DFT results

| compound | space group | system | functional | remark | result | observed |
|---|---|---|---|---|---|---|
| BaPbSn2O6 | Cm, monoclinic | - | GGA-PBEsol | doubtful: it relaxed to a cell whose proportions differ from the given one's by over 8% | conduction-band effective mass 0.23 m0 | - |
| β-germanium nitride | - | uniaxial strain ∥ [1-100]: +3.6% | GGA-PBEsol | doubtful | directionally averaged hole effective mass (harmonic mean) 4.591 m0; E_strain 10.35 meV/atom | - |
| AgCuO | Cmme | at 2.5 GPa | PET-OMAD-S (machine-learned potential) | - | softest optical mode frequency at q = 0 (negative if unstable) 38.97 cm⁻¹ | - |
| ordered In0.25Ga0.75Se | P3m1, trigonal | uniaxial strain ∥ [11-20]: -0.75% | PBE+D3(BJ) | - | E_strain 0.370 meV/atom; uniaxial tensile stress (negative in compression) -0.577 GPa | - |
| wurtzite aluminum nitride | - | - | PET-MAD-S 1.6 (machine-learned potential) | - | volume per atom 10.4 Å³ per atom | volume 10.43 Å³/atom (diffraction) |
| ilmenite-type manganese metagermanate | R-3, rhombohedral | uniaxial strain ∥ [0001]: -2.4% | rigid-ion Morse (force field) | - | volume per atom 10.4 Å³ per atom | unstrained MnGeO3 (Pbca): volume 12.20 Å³/atom (diffraction) |
| HfNbO4 | Pc, monoclinic | - | GGA-PBEsol | - | formation energy per atom -3.13 eV per atom | - |
| alpha-iron(III) oxide | - | ↑↓↑↓ spin stacking of (10-10) planes | LAK | - | largest single-site spin moment (m_max) 4.044 Bohr magnetons | Fe2O3 (α, corundum, R-3c): ordered moment 5 μB (for Fe) |
| SnSiO4 | Cmmm | - | GGA-PBE | - | one-third of the trace of the high-frequency dielectric tensor 4.040 | - |
| GaAl2As2P | Cm | +3.6% uniaxial strain along [100], other dimensions held | GGA-PBE | - | calculated direct gap E_g,dir 1.206 eV | - |
| Rb2MnV2O8 | P4bm, tetragonal | - | PBE+U | - | cell parameter a 8.984 Å; c 5.804 Å | - |
| SrPbTi2O6 | I-42m, tetragonal | - | PBE+U | doubtful | conduction-band effective mass 0.72 m0 | - |
| PdPt2Ni2 | Imm2 | - | GGA-PBEsol | - | electronic DOS in a window of about ±0.2 eV centered on the Fermi energy 1.609 states/eV per atom; spin polarization ratio near the Fermi energy -49.92 %; largest single-site spin moment (m_max) 0.782 Bohr magnetons | - |
| WMo3S8 | P-6m2 | - | r²SCAN | - | directionally averaged hole effective mass (harmonic mean) 0.686 m0 | - |
| YBiO2Te | I4mm, tetragonal | - | MACE-MPA-0 (machine-learned potential) | - | formation energy per atom -2.03 eV per atom | - |
| rocksalt barium sulfide | - | uniaxial strain ∥ [001]: -2% | GGA-PBEsol | - | static dielectric constant κ 14.5 | unstrained BaS (Fm-3m): static permittivity 11.3 |
| HfTiS6 | - | sheet | r²SCAN | - | calculated VBM–CBM gap 0.87 eV | - |
| ordered Zn0.5Hg0.5Se0.5Te0.5 | R3m, rhombohedral | -3% biaxial strain parallel to (10-10) | Stillinger-Weber (force field) | - | E_strain 13.61 meV/atom; mean in-plane stress σ_∥ (positive = tensile) -2.716 GPa | - |
| ordered Mg0.5Zn0.5F2 | Cmmm, orthorhombic | uniaxial strain ∥ [010]: +1.6% | GGA-PBE | - | volume per atom 12.1 Å³ per atom | - |
| lanthanum tantalate (LaTaO4) | P-4m2, tetragonal | - | r²SCAN | - | calculated VBM–CBM gap 2.42 eV | - |
| BeMg3O4 | I-42m | - | PET-OMat-S (machine-learned potential) | - | bulk modulus 131 GPa | - |
| ScTaO4 | C2/c | - | HSE | - | calculated direct gap E_g,dir 5.423 eV | - |
| TaNb2 | Fmmm | -2.4% biaxial strain in the (001) plane | revPBE | - | electronic DOS in a window of about ±0.2 eV centered on the Fermi energy 1.460 states/eV per atom; average Fermi velocity 4.582 10⁵ m/s | - |
| Ba2ZrSnO6 | P4/mmm, tetragonal | - | r²SCAN | - | formation energy per atom -3.09 eV per atom | - |
| wurtzite lithium bromide | P63mc, hexagonal | - | GGA-PBE | - | elastic stiffness constant C33 30.26 GPa; elastic stiffness constant C44 6.68 GPa; Voigt-Reuss-Hill Poisson ratio ν_VRH 0.340; v_L (polycrystal) 3.198 km/s; v_t (polycrystal) 1.576 km/s; Debye characteristic temperature from elastic data 178.6 K | LiBr (Fm-3m): longitudinal speed of sound 3.621 km/s (isotropic speed), Debye temperature 340 K; LiBr (NaCl structure, Fm-3m): Poisson's ratio 0.255 (polycrystal, 298 K, Voigt-Reuss-Hill average of single-crystal constants, from single-crystal elastic constants); LiBr (rock salt, Fm-3m): transverse speed of sound 2.083 km/s (295 K, Hill average of single-crystal elastic constants, ultrasonic pulse) |
| thallium gallium telluride (TlGaTe2) | I4/mcm, tetragonal | - | HSE06@PBE | - | calculated direct gap E_g,dir 0.921 eV | - |
| TlBiS2 | R-3m | -3.6% uniaxial strain along [11-20], other dimensions held | GGA-PBEsol | - | E_strain 9.996 meV/atom; uniaxial tensile stress (negative in compression) -3.439 GPa | - |
| ordered Ga0.375Al0.625N | P3m1, trigonal | P3m1 chemical order, 12% hetero-pairs | SevenNet-0 (machine-learned potential) | - | formation energy per atom -1.10 eV per atom | - |
| ordered Sn0.5Ge0.5Se | R-3m, rhombohedral | uniaxial strain ∥ [11-20]: +1.2% | GGA-PBEsol | - | c 19.92 Å; theoretical density 6.050 g cm⁻³; average nearest-neighbor distance ⟨d_NN⟩ 2.843 Å; shortest bond length from Se to its first coordination sphere 2.808 Å; d_max from Se to its first coordination shell 2.957 Å; mean lateral strain ε_lat -0.348 % | - |
| ordered Ba0.5Sr0.25Ca0.25TiO3 | I4/mmm, tetragonal | ε_biax = +2% in the (110) plane, all other strains zero | GGA-PBE | - | calculated direct gap E_g,dir 1.800 eV | - |
| SnZr2Te6 | P-3m1 | - | GGA-PBE | - | electronic DOS in a window of about ±0.2 eV centered on the Fermi energy 0.349 states/eV per atom | - |
| MgZn3O4 | Cm | - | MACE-MPA-0 (machine-learned potential) | - | volume per atom 12.3 Å³ per atom | - |